{"compound": "Pd₅ZnV₂", "space_group": "I4/mmm", "method": "SevenNet-l3i5 (machine-learned potential)", "remark": "without LO-TO splitting", "top zone-centre optical mode [1/cm]": 249}
{"compound": "In₂ScLaO₆", "space_group": "R-3", "system": "+0.8% [11-20] uniaxial strain", "method": "PBEsol", "remark": "without LO-TO splitting", "top zone-centre optical mode [1/cm]": 579}
{"compound": "Zn₂AgAu₂Ba", "space_group": "P-3m1", "method": "PBEsol", "remark": "without LO-TO splitting", "top zone-centre optical mode [1/cm]": 170}
{"compound": "BiCaLi", "space_group": "P6₃mc", "method": "PET-OMAD-S+D3(BJ) (machine-learned potential)", "remark": "without LO-TO splitting", "top zone-centre optical mode [1/cm]": 309}
{"compound": "Pd₈Zr₃Hf", "space_group": "Immm", "method": "r2SCAN", "remark": "without LO-TO splitting", "top zone-centre optical mode [1/cm]": 194}
{"compound": "CuNiTi₄", "space_group": "P4/mmm", "method": "PET-OMat-S (machine-learned potential)", "remark": "without LO-TO splitting", "top zone-centre optical mode [1/cm]": 304}
{"compound": "NbZnF₆", "space_group": "P312", "system": "P = 5 GPa", "method": "SevenNet-l3i5 (machine-learned potential)", "remark": "without LO-TO splitting", "top zone-centre optical mode [1/cm]": 601}
{"compound": "Ga₃In₂NAs₄", "space_group": "R3m", "system": "+3% (0001) biaxial strain, out-of-plane dimension fixed", "method": "PET-OMat-S (machine-learned potential)", "remark": "without LO-TO splitting", "top zone-centre optical mode [1/cm]": 531}
{"compound": "AgVGe", "space_group": "P4/nmm", "method": "SevenNet-l3i5 (machine-learned potential)", "remark": "without LO-TO splitting", "top zone-centre optical mode [1/cm]": 281}
{"compound": "InHf₃B", "space_group": "Pm-3m", "method": "PBEsol", "remark": "without LO-TO splitting", "top zone-centre optical mode [1/cm]": 639}
{"compound": "CuAl2-type iron digermanide", "system": "+2.4% (110) biaxial strain, out-of-plane dimension fixed", "method": "r2SCAN", "remark": "without LO-TO splitting", "top zone-centre optical mode [1/cm]": 264}
{"compound": "barium metatantalate", "space_group": "P-31m", "system": "(11-20)-plane biaxial strain: +1.5%", "method": "r2SCAN", "remark": "without LO-TO splitting", "top zone-centre optical mode [1/cm]": 769}
{"compound": "CdI2-type silicon disulfide", "system": "(0001)-plane biaxial strain: +1.5%", "method": "MACE-MPA-0+D3(BJ) (machine-learned potential)", "remark": "without LO-TO splitting", "top zone-centre optical mode [1/cm]": 477, "experimental value": "unstrained SiS2 (bulk chain structure of edge-sharing tetrahedra, Ibam): highest zone-centre phonon = 630 cm⁻¹ (Raman)"}
{"compound": "Cu3Au-type Pt₃Mn", "system": "(111)-plane biaxial strain: -1%", "method": "PBEsol", "remark": "without LO-TO splitting", "top zone-centre optical mode [1/cm]": 219}
{"compound": "Ge₂BiAsSe₅", "space_group": "Cm", "method": "PET-OMat-S (machine-learned potential)", "remark": "without LO-TO splitting", "top zone-centre optical mode [1/cm]": 214}
{"compound": "barium monoxide", "space_group": "F-43m", "method": "PBEsol", "remark": "without LO-TO splitting", "top zone-centre optical mode [1/cm]": 270, "experimental value": "BaO (Fm-3m): highest zone-centre phonon = 146 cm⁻¹ (infrared TO mode)"}